formula & space group & case & expt. & functional & remark & result \\
\hline
NbReS$_{8}$W$_{2}$ & Pmm2, orthorhombic & - & - & TPSS & - & density of states within about 0.4 eV of the Fermi level 0.345 states/eV per atom \\
CuAu-type In$_{0.5}$Ga$_{0.5}$P & - & - & - & DFT (PBE) & - & lattice constant a 4.042 Å; lattice constant c 5.763 Å; density 4.347 g/cm³; mean distance to the nearest neighbour 2.449 Å \\
FePtNi$_2$ & R-3m, #166 & ε_[0001] = -0.5%, uniaxial & - & DFT (PBEsol) & - & volume 12.1 Å³ per atom \\
K$_2$CO$_3$ & P6$_3$/mmc, #194 & ε_[0001] = +1.5%, uniaxial & - & DFT (PBE) & - & calculated band gap 3.24 eV \\
Sc$_2$InN$_3$ & Immm, #71 & +1.2% (001) biaxial strain & - & DFT (PBEsol) & - & lattice constant a 3.259 Å; lattice constant b 4.594 Å; lattice constant c 9.516 Å; density 5.753 g/cm³; mean distance to the nearest neighbour 2.236 Å; shortest distance from N to its first shell of neighbours 2.211 Å \\
ZnSnAs$_2$ & P-4m2, #115 & - & ZnSnAs2 (I-42d): volume = 25.04 Å³/atom (diffraction) & DFT (PBE) & - & volume 26.2 Å³ per atom \\
ordered Ge$_{1.5}$Si$_{1.5}$N$_4$ & Pm, #6 & -0.75% (001) biaxial strain & - & DFT (r2SCAN) & - & energy relative to the unstrained cell 1.896 meV/atom; mean in-plane stress, positive in tension -3.236 GPa \\
ordered PbS$_{0.5}$Se$_{0.5}$ & P4/nmm, #129 & Pmn2₁ symmetry before optimization & - & DFT (r2SCAN) & doubtful: it includes the strain energy of another functional's geometry & energy of formation -0.67 eV per atom \\
ordered W$_{0.5}$Mo$_{0.5}$STe & P-6m2, #187 & ε_[1-100] = -3%, uniaxial & - & DFT (LDA) & - & volume 19.8 Å³ per atom \\
WSSe & - & free-standing 2D crystal, biaxially strained in plane by -2.4% & - & DFT (PBE) & - & lowest optical phonon at the zone centre (negative if imaginary) 200.4 cm⁻¹ \\
ringwoodite (Mg$_2$SiO$_4$) & - & shear strain of +1.8% between the [001] and [110] directions & - & rigid-ion Morse (force field) & - & energy relative to the unstrained cell 1.051 meV/atom; shear stress 1.931 GPa \\
ordered NiS$_{0.5}$Te$_{0.5}$ & Cm, #8 & - & - & hybrid DFT (HSE06) & - & calculated band gap 0.00 eV \\
BiSbS3 & - & sheet & - & DFT (PBEsol) & - & lattice constant a 3.927 Å; mean distance to the nearest neighbour 2.725 Å; height between the outermost atoms 6.535 Å; shortest distance from Bi to its first shell of neighbours 2.712 Å; longest distance from Bi to its first shell of neighbours 2.946 Å \\
NiSi & Pmmn, #59 & +3.6% (010) biaxial strain & NiSi (Pnma): highest zone-centre phonon = 398 cm⁻¹ (film, Raman scattering at room temperature) & DFT (LDA) & without LO-TO splitting & top optical phonon 386 cm⁻¹ \\
ordered Mg$_{0.5}$Zn$_{0.5}$Se & R3m, #160 & pressure: 0.5 GPa & - & PBE0@PBE & - & calculated band gap 3.41 eV \\
SrZrCO & P3m1, #156 & - & - & DFT (PBEsol) & - & lowest optical phonon at the zone centre (negative if imaginary) 115.0 cm⁻¹ \\